Computed values

## Sn2GeSiO8 [Pm], +1.5% biaxial strain in the (001) plane
GGA-PBE results
volume per atom: 10.8 Å³ per atom

## Mo1 Re1 Se4 [P$\bar{6}$m2]
rVV10 results
volume per atom: 21.3 Å³ per atom

## Mg3Cd3Zn2O8 [Pmm2], +3% biaxial strain in the (001) plane
GGA-PBE results
volume per atom: 11.8 Å³ per atom

## Ta1 W3 [P2/m]
PET-OMAD-S (machine-learned potential) results
volume per atom: 16.1 Å³ per atom

## rhombohedral BTO [R3m], +3% (0001) biaxial strain
WC results
volume per atom: 13.5 Å³ per atom
experiment: unstrained BaTiO3 (R3m): volume = 12.85 Å³/atom (diffraction)

## ordered Mg$_{0.25}$Zn$_{0.75}$Se [R3m]
GGA-PBEsol results
volume per atom: 23.3 Å³ per atom

## ordered Ga$_{0.2}$Al$_{0.8}$As [R3m], +2.4% strain applied along the [0001] axis
GFN1-xTB (tight binding) results
volume per atom: 22.4 Å³ per atom

## SnCSi2O8 [C2]
SevenNet-l3i5 (machine-learned potential) results
volume per atom: 12.8 Å³ per atom

## Al2 La1 O6 Y1 [R32], +1.2% strain applied along the [11$\bar{2}$0] axis
r²SCAN+D3(BJ) results
volume per atom: 10.5 Å³ per atom

## O6 Pb2 Sn1 Zr1 [I4/m], P = 8 GPa
PET-MAD-S 1.6 (machine-learned potential) results
volume per atom: 13.2 Å³ per atom

## Ag1 Hf2 Ir1 Sn2 [R3m], +1.6% strain applied along the [1$\bar{1}$00] axis
PET-OMat-S+D3(BJ) (machine-learned potential) results
volume per atom: 21.6 Å³ per atom

## TiPtZn2 [Fm-3m]
GGA-PBE results
volume per atom: 14.7 Å³ per atom